Computed values

| crystal | symmetry | system | theory | remark | result | experimental value |
|---|---|---|---|---|---|---|
| Pd4Au3Al | I4/mmm | (100) surface, 8.2 Å film | r²SCAN | doubtful | N(E) within ~0.2 eV of E_F 0.240 states/eV per atom | - |
| ScSbTe | Pnma | (010) slab, 6.1-Å-thick slab | optB88-vdW | - | N(E) within ~0.2 eV of E_F 0.603 states/eV per atom | - |
| RhNb₄ | R3̄m | - | LDA | - | N(E) within ~0.2 eV of E_F 0.887 states/eV per atom | - |
| CoCu₂Sr₂O₂S₂ | I4/mmm | - | GGA-PBEsol | - | N(E) within ~0.2 eV of E_F 0.370 states/eV per atom; spin polarization near the Fermi level -66.13 %; maximum local spin moment 1.558 Bohr magnetons | ordered moment = 3.81 μB (for Co, powder neutron diffraction) |
| Ni₂Pd₄Ge₂Si | Amm2 | (010) slab, 10.9-Å-thick slab | HSE | - | N(E) within ~0.2 eV of E_F 0.255 states/eV per atom | - |
| Sc₃CP | Cmcm | (110) slab, 13.3-Å-thick slab | r2SCAN+D3(BJ) | - | N(E) within ~0.2 eV of E_F 0.769 states/eV per atom | - |
| AlRu₂Sc₃ | P4/mmm | (110) slab, 9.1-Å-thick slab | r2SCAN+SOC | doubtful | N(E) within ~0.2 eV of E_F 0.701 states/eV per atom | - |
| IrRu₂Si₃ | P4/mmm | (101) slab, 5.6-Å-thick slab | HSEsol | doubtful | N(E) within ~0.2 eV of E_F 0.273 states/eV per atom | - |